crystal, space group, system, theory, remark, top zone-centre optical mode [cm^-1], observed
Ruddlesden-Popper Sr2TiO4, I4/mmm, at p = 15 GPa, PET-OMAD-S (machine-learned potential), without LO-TO splitting, 657, "Sr2TiO4 (I4/mmm) at ambient pressure: highest zone-centre phonon 578 cm⁻¹ (powder, Raman)"